Formula, Symmetry, Case, Method, Computed energy gap [eV], experiment
trigonal Ge₃SSeTe₄, "P3m1, no. 156", -, LDA (VWN), 0.0, -
CdGa4As4S, R3m, -, HSE06 hybrid DFT, 1.3, -
half-Heusler TiPtGe, F-43m, +1.6% biaxial strain in the (001) plane, GLLB-SC, 1.3, -
orthorhombic Sr₂K₂AsPO₈, "Amm2, no. 38", -, HSE06 hybrid DFT, 5.9, -
magnesium aluminate spinel, -, -2.4% (111) biaxial strain, SCAN0, 8.7, -
rhombohedral ordered Cd₀.₂Zn₀.₈S, "R3m, no. 160", strained +1.8% in shear between [0001] and [112̄0], HSE06 hybrid DFT, 2.7, "Cd0.2Zn0.8S (alloy, F-43m): band gap 3.25 eV (film, 190 nm, optical absorption)"
Zr3Al, P63/mmc, -, HSE06 hybrid DFT, 0.0, "Zr3Al (Pm-3m): band gap 0 eV (a metal, no gap)"
hexagonal potassium lithium telluride (KLiTe), "P6̄m2, no. 187", -, HSE06 hybrid DFT, 2.9, -
hexagonal Y-Ru-Ga compound YRuGa, "P6̄2m, no. 189", at the lattice parameters of ScRuGa, HISS, 0.0, -
LuMoO4Cl, P-1, -, HSE06 hybrid DFT, 4.3, -
cubic Ca-La-Au compound CaLaAu₂, "Fm3̄m, no. 225", -, HSE12s+SOC, 0.0, -
hexagonal vanadium diselenide, "P6₃mc, no. 186", -, DFT-LDA, 0.0, -
Cs3AgMoWO8, P3m1, on the lattice of Cs3NaMoWO8, DD-RSH-CAM, 8.0, -
tetragonal ordered Zr₂Ge₀.₅Si₀.₅, "I422, no. 97", -, DFT-LDA, 0.0, -
trigonal rubidium silver telluride (RbAg₃Te₂), "P3̄m1, no. 164", -, HSE06 hybrid DFT, 2.4, -
tetragonal BaMgAsF, "P4/nmm, no. 129", -, HSE06 hybrid DFT, 2.2, -